DFT results

| Crystal | Space group | System | Theory | Result | expt. |
|---|---|---|---|---|---|
| triclinic NiMn2VO6 | P1 | - | r2SCAN+rVV10 | largest atomic magnetic moment 3.26 μ_B; magnetization 0.84 T; absolute spin polarisation at the Fermi level 100 %; energy of the lowest non-ferromagnetic order relative to the ferromagnetic state -48 meV per magnetic atom | - |
| triclinic Fe5Ti3O12 | P1 | - | r2SCAN+U | computed Eg^dir 1.09 eV | - |
| trigonal KLi2GdAs2 | P-3m1 | - | r2SCAN | computed band gap 1.2 eV | - |
| monoclinic B2SeS2 | Cm | - | r2SCAN+rVV10 | ρ 2.17 g cm⁻³; decomposition energy (negative if stable) 24 meV/atom; E_coh 4.66 eV atom⁻¹ | - |
| tetragonal CsFe3O4 | I-42d | - | r2SCAN+U | average volume per atom 21 A^3/atom | - |
| tetragonal YbAl2O4Cl | P4/mmm | - | r2SCAN | computed band gap 1.1 eV | - |
| CaNi4Ge2 | I4/mcm | - | r2SCAN | formation enthalpy -0.4 eV atom⁻¹ | - |
| orthorhombic InF | Fddd | - | r2SCAN+rVV10 | magnetic moment per atom 0.0 μB per atom | - |
| tetragonal Ni6IrCu | I41/amd | - | r2SCAN | average volume per atom 11 A^3/atom | - |
| tetragonal Ba3InTe4I | I4/mcm | - | r2SCAN | formation enthalpy -1.6 eV atom⁻¹ | - |
| tetragonal Ti2Bi | I4/mmm | spin-unpolarized | r2SCAN | ρ 8.26 g cm⁻³; E_coh 4.08 eV atom⁻¹; Fermi-level density of states 1.051 per eV per atom | - |
| WTcO4Cl2 | I4/mmm | - | r2SCAN+rVV10 | magnetic moment per atom 0.2 μB per atom | - |
| LuGaWO6 | P312 | - | HSE06 | average volume per atom 12 A^3/atom | - |
| SbO2 | Pna21 | - | HSE06 | computed Eg^dir 3.38 eV; computed band gap with SOC 3.34 eV | band gap 3.26 eV (powder, UV-vis absorption at room temperature) |
| tetragonal Ca2MnAlAsO3 | P4/nmm | - | r2SCAN | average volume per atom 14 A^3/atom | - |
| orthorhombic KTiF5 | Imma | - | r2SCAN | formation enthalpy -3.6 eV atom⁻¹ | - |
| hexagonal TlVS3 | P63mc | - | HSE06 | computed band gap 0.2 eV | - |
| monoclinic Ca2CN | C2/m | - | r2SCAN | optical dielectric constant calculated with r2SCAN 4.71 | - |
| LuUCN | P4/mmm | - | the Hubbard-I limit (on PBEsol, with multiplets scaled as the lanthanides' are) | valence state of the f-block ion (Hubbard-I limit) 4; valence-band-to-f charge-transfer energy in the Hubbard-I approximation 2.0 eV | - |
| tetragonal Sc2RhIn8 | P4/mmm | - | r2SCAN | magnetic moment per atom 0.0 μB per atom | - |
| tetragonal LiBO2 | - | metal: Li, role: anode | r2SCAN | average discharge voltage to a 0.05 V cutoff vs. Li metal 0.51 V; capacity for lithium uptake on discharge to 0.05 V 2155 mAh/g; ΔV/V (Li half-cell, discharged to 0.05 V) 144 % | - |
| tetragonal Cs3VCl2F4 | P4/mmm | - | r2SCAN+U | largest atomic magnetic moment 1.50 μ_B; magnetization 0.00 T; energy of the lowest non-ferromagnetic order relative to the ferromagnetic state -10.4 meV per magnetic atom | - |
| hexagonal KCdBi | P63/mmc | - | r2SCAN | formation enthalpy -0.4 eV atom⁻¹ | - |
| MnAl2O4 spinel | - | - | r2SCAN+U | magnetic moment per atom 0.0 μB per atom | - |